First-principles data

Task: estimate the DFT (LDA) result for tetragonal Al5P2AsN2 (space group I-4m2) (at 3 GPa).
Answer: lowest optical phonon at the zone centre (negative if imaginary) 69.89 cm⁻¹, mean electronic relative permittivity 8.059 and long-wavelength refractive index (mean over directions) 2.839

Task: estimate the DFT-HSE06 result for tetragonal Ga2MoWO8F2 (space group P-4m2) (+1.6% uniaxial strain along [100]).
Answer: calculated band gap 4.80 eV

Task: estimate the MS1 result for Sn2Ge2SSe3 (space group Pm) (remark: doubtful: it includes the strain energy of another functional's geometry).
Answer: formation energy -0.25 eV/atom

Q: What does MS-PBEl give for orthorhombic Sn2Si2CGe3 (space group Amm2) (at 4 GPa)?
A: The density of states within about 0.2 eV of the Fermi level is 0.122 states/eV per atom.

Q: What does PET-OMAD-S (machine-learned potential) give for orthorhombic Cu2HgSnSe2Te2 (space group Fmm2)?
A: The formation energy is -0.17 eV/atom.

Task: estimate the rev-vdW-DF2 result for triclinic P2Te2SeS (space group P-1).
Answer: transverse speed of sound in a polycrystal 1.656 km/s and elastic Debye temperature 182.0 K

Q: What does DFT-r2SCAN give for Ta3WCo2 (space group Fmm2) (-1.5% biaxial strain in the (001) plane)?
A: The density of states within about 0.2 eV of the Fermi level is 0.803 states/eV per atom, the energy relative to the unstrained cell is 7.229 meV/atom and the mean in-plane stress, positive in tension is -5.319 GPa.

Task: estimate the DFT-PBEsol result for cubic VRhSn (space group F-43m).
Answer: Poisson's ratio (Hill average) 0.364, longitudinal speed of sound in a polycrystal 5.216 km/s, transverse speed of sound in a polycrystal 2.409 km/s and elastic Debye temperature 309.1 K

Q: What does PBEsol+SOC give for tetragonal Pd4GeSi (space group P4/mmm) (remark: doubtful)?
A: The density of states within about 0.2 eV of the Fermi level is 0.367 states/eV per atom.

Q: What does DFT-PBEsol give for CsKLi2ZrSe4 (space group P2)?
A: The bulk modulus is 16 GPa.

Task: estimate the EAM (force field) result for L12 Ni3Fe (+2.4% biaxial strain in the (001) plane).
Answer: volume 11.2 Å³/atom
Experiment gives unstrained Ni3Fe (Pm-3m) a volume of 11.14 Å³/atom (diffraction).

Q: What does DFT-HSE06 give for tetragonal CrRu2 (space group I4/mmm)?
A: The volume is 12.7 Å³/atom.

Q: What does DFT-r2SCAN give for tetragonal RbF2 (space group I4/mmm) (+3% uniaxial strain along [100], other dimensions held)?
A: The calculated band gap is 0.00 eV.

Task: estimate the DFT-HSE06 result for orthorhombic Rh2IrCu3 (space group Amm2).
Answer: calculated band gap 0.00 eV

Q: What does SCAN+rVV10 give for orthorhombic IrAsTe (space group Pmn2_1) (+2% biaxial strain in the (100) plane)?
A: The energy relative to the unstrained cell is 14.85 meV/atom and the mean in-plane stress, positive in tension is 5.637 GPa.

Task: estimate the DFT-PBEsol result for monoclinic Cs3RbPd2Te4 (space group C2).
Answer: volume 36.4 Å³/atom

Q: What does TASK give for tetragonal CdZn4Te4S (space group I-4)?
A: The hole mass (harmonic mean over directions) is 0.334 m_e.

Q: What does DFT-PBEsol give for rhombohedral NaP3 (space group R-3m)?
A: The density is 1.581 g/cm³, the mean distance to the nearest neighbour is 2.234 Å, the lattice constant a is 5.015 Å, the lattice constant c is 16.77 Å and the mean distance from the P site to its first shell of neighbours is 1.976 Å.

Task: estimate the DFT-PBEsol result for trigonal Ga2Al2N3As (space group P3m1) (+1% biaxial strain in the (0001) plane).
Answer: density of states within about 0.2 eV of the Fermi level 0.128 states/eV per atom, energy relative to the unstrained cell 1.962 meV/atom and mean in-plane stress, positive in tension 2.477 GPa

Task: estimate the PBEsol+SOC result for Mn3Rh (space group Pm-3m) (+0.75% biaxial strain in the (001) plane).
Answer: net magnetic moment 0.34 μB/atom

Task: estimate the DFT-PBEsol result for monoclinic YB (space group P2_1/m).
Answer: density of states within about 0.4 eV of the Fermi level 0.655 states/eV per atom

Task: estimate the HSEsol result for tetragonal Mg2HfZr7Zn2 (space group I4mm).
Answer: density of states within about 0.4 eV of the Fermi level 0.612 states/eV per atom

Task: estimate the DFT-r2SCAN result for Mg3Zn2Se5 (space group I-4m2) (+1% uniaxial strain along [110]).
Answer: mean transverse strain -0.388 %

Q: What does DFT-r2SCAN give for hexagonal Si2CGe (space group P6_3mc) (-0.75% biaxial strain in the (0001) plane)?
A: The volume is 15.0 Å³/atom.

Task: estimate the DFT-r2SCAN result for BaBi2O6 (space group P-31m).
Answer: volume 17.5 Å³/atom

Q: What does DFT-HSE06 give for Ti3N (space group Cmmm)?
A: The volume is 13.5 Å³/atom.

Task: estimate the DFT-HSE06 result for rhombohedral Li2CdSnBr6 (space group R3).
Answer: calculated band gap 3.34 eV

Q: What does DFT-r2SCAN give for tetragonal PbSn4SeTe4 (space group I4mm) (remark: doubtful: the gap is so narrow that the bands may be inverted)?
A: The hole mass (harmonic mean over directions) is 0.091 m_e.

Q: What does DFT-PBEsol give for orthorhombic Ca4Zn3CdSi4 (space group Imm2)?
A: The bulk modulus is 56 GPa.

Q: What does DFT-r2SCAN give for tetragonal AgCdAsS4 (space group I-4)?
A: The mean electron effective mass is 0.26 m_e.

Task: estimate the PBEsol+D3(BJ) result for tetragonal In3P2Sb (space group I-4m2) (remark: doubtful: it includes the strain energy of another functional's geometry).
Answer: formation energy -0.06 eV/atom

Q: What does r²SCAN+rVV10+SOC give for monoclinic CdSbS2Br (space group C2/m)?
A: The volume is 24.5 Å³/atom.
Measurements on CdSbS2Br (C2/m) find a volume of 24.56 Å³/atom (293 K, diffraction).